Calculated properties

With r2SCAN+U, we obtain for ABW-type CsFeSiO<sub>4</sub> a volume of 17.4 Å³/atom. Calculations on a Sm<sub>2</sub>Ir<sub>2</sub>Ga(103) slab [Immm] with r²SCAN yield a work function of 3.20 eV. Calculations on Al<sub>2</sub>SbP [P-4m2] with r²SCAN yield a density of 3.48 g/cm³, an energy above competing phases of 77 meV/atom and a cohesive energy of 3.71 eV/atom. Calculations on a CaB<sub>2</sub>C<sub>6</sub>(010) slab [Fmm2] with r²SCAN yield a work function of 2.46 eV. Calculations on a PbZrO<sub>4</sub>(010) slab [P2/c] with r2SCAN+rVV10 yield a semilocal ionisation energy of 7.30 eV and a semilocal electron affinity of 4.99 eV. Calculations on Nb<sub>3</sub>Cu<sub>2</sub> [I4/mmm] with GGA-PBEsol yield a volume of 15.3 Å³/atom. With r²SCAN, we obtain for Ag<sub>2</sub>SiP<sub>2</sub> [I-42d] an electronic permittivity by r2SCAN of 12.45. Calculations on ScTi<sub>2</sub>Sn [Cmcm] with GGA-PBEsol yield a mean surface energy of the equilibrium shape of 1.38 J/m², a share of the equilibrium shape on its main form of face of 41 %, a flatness of the equilibrium shape of 1.703, an elongation of the equilibrium shape of 1.01, a sphericity of the equilibrium shape of 0.87 and a formation energy of a 5 nm particle of -0.196 eV per atom. With r2SCAN+rVV10, we obtain for LiCd<sub>24</sub>Be<sub>7</sub>Se<sub>32</sub> [P-43m] a magnetic moment of 0.00 μB/atom. Calculations on Rh<sub>4</sub>GaSi<sub>3</sub> [R3] with r²SCAN yield a spin polarisation of the current, negative for the minority spin of 0.00 %, a lowest plasma frequency of any direction of 3.01 eV, a highest plasma frequency of any direction of 3.09 eV, a resistivity times mean free path of 15.9 10⁻¹⁶ Ω m², a resistivity times mean free path, along the best axis of 15.3 10⁻¹⁶ Ω m² and a resistivity times mean free path, along the worst axis of 16.2 10⁻¹⁶ Ω m². With r²SCAN, we obtain for Sc6Ga2O [Fm-3m] a volume of 18.6 Å³/atom. Calculations on a Sr<sub>2</sub>Cu<sub>6</sub>As<sub>5</sub>(105) slab [I4/mmm] with r²SCAN yield a work function of 4.33 eV. With r²SCAN, we obtain for UCo<sub>2</sub>Ge<sub>2</sub> [C2/m] a magnetic moment of 0.00 μB/atom. With the study of doping limits (r2SCAN, against HSE06's band edges), we obtain for Bi14Mo5O36 [C2] a p-type doping limit above the valence-band top of 1.64 eV. Calculations on Hf<sub>8</sub>C<sub>3</sub>N<sub>2</sub> [C2/m] with r²SCAN yield a density of 12.86 g/cm³, an energy above competing phases of 19 meV/atom, a cohesive energy of 7.56 eV/atom and a states at Fermi level of 0.37 per eV per atom. Calculations on AgPS [Pnma] with r2SCAN+rVV10 yield a magnetic moment of 0.00 μB/atom. With r²SCAN, we obtain for a neutral oxygen vacancy in SrPd<sub>3</sub>O<sub>6</sub> [Cmmm] a change of the net moment by a vacancy of 0.00 μB. Experiment gives CdAs2 (I4122) a hole mass of 0.094 m_e (along c, cyclotron resonance). With HSE06 with spin-orbit coupling where it matters, averaged at 300 K, over all directions, we obtain for cadmium diarsenide [I4<sub>1</sub>22] a mean hole mass in HSE06 of 0.56 mₑ. With r²SCAN, we obtain for Pu<sub>6</sub>HfO<sub>12</sub> [R-3] a density of 10.93 g/cm³, an energy above competing phases of -4 meV/atom, a cohesive energy of 6.73 eV/atom and a states at Fermi level of 0.90 per eV per atom. Calculations on K<sub>2</sub>Ca<sub>2</sub>Si<sub>2</sub>O<sub>7</sub> [P6<sub>3</sub>/mmc] with r2SCAN+rVV10 yield a calculated band gap of 3.15 eV. With r2SCAN+rVV10, we obtain for CdSnSbAs [I212121] a volume of 31.1 Å³/atom. With r2SCAN+rVV10, we obtain for a Sr<sub>2</sub>MgCu<sub>2</sub>(001) slab [Immm] a work function of 2.41 eV. With r²SCAN, we obtain for Nb<sub>2</sub>NiP [P2<sub>1</sub>/m] a magnetic moment of 0.00 μB/atom. Calculations on the (310) surface of Sc3GaC [Pm-3m] with r²SCAN yield a surface energy of 1.91 J/m2.